First-principles data

MgCd<sub>5</sub>Te<sub>6</sub> [P3m1, #156] by revPBE => cell volume per atom 37.7 Å^3/atom
InAgO [P4222] by PBE => cell volume per atom 21.3 Å^3/atom
CdZnSn2Sb4 [I-4], -2% uniaxial strain along [100] by PBE => cell volume per atom 34.2 Å^3/atom
Na<sub>2</sub>LiF<sub>3</sub> [P-3m1, #164] by RPBE => cell volume per atom 12.3 Å^3/atom
Mg4Te3Se [P-43m] by PET-OMAD-S (machine-learned potential) => cell volume per atom 31.4 Å^3/atom
SrBi<sub>2</sub>TiO<sub>6</sub> [R32, #155] by PET-OMat-S (machine-learned potential) => cell volume per atom 16.8 Å^3/atom
SrMnIn<sub>2</sub> [P4/nmm, #129] by PET-OMat-S (machine-learned potential) (remark: doubtful: it relaxed to a cell whose proportions differ from the given one's by over 8%) => cell volume per atom 29.0 Å^3/atom
CdSn<sub>4</sub>S<sub>5</sub> [I4/mmm, #139] by PBE => cell volume per atom 25.0 Å^3/atom
FeNi<sub>5</sub> [P-3m1, #164] by EAM (force field) => cell volume per atom 11.0 Å^3/atom
FeCoS2 [R-3m] by PBEsol => cell volume per atom 12.9 Å^3/atom
Nb3Mo3AgAl [Pmm2] by r2SCAN => cell volume per atom 16.5 Å^3/atom
tetragonal Sr2RuSnO6 [I4/m, tetragonal], -0.8% uniaxial deformation along [001] by PBE => cell volume per atom 13.2 Å^3/atom
Cs2SnGeCl6 [P4/mmm], at 8 GPa by PBEsol => cell volume per atom 25.6 Å^3/atom
rock-salt ZnTe [Fm-3m] by PBE => cell volume per atom 24.4 Å^3/atom [experimental value: ZnTe (F-43m): volume = 28.08 Å³/atom (diffraction)]
YInN<sub>2</sub> [R-3m, #166] by PBE => cell volume per atom 13.8 Å^3/atom
RuCo<sub>2</sub>NiSi<sub>8</sub> [C2/m, #12] by SevenNet-0 (machine-learned potential) => cell volume per atom 13.6 Å^3/atom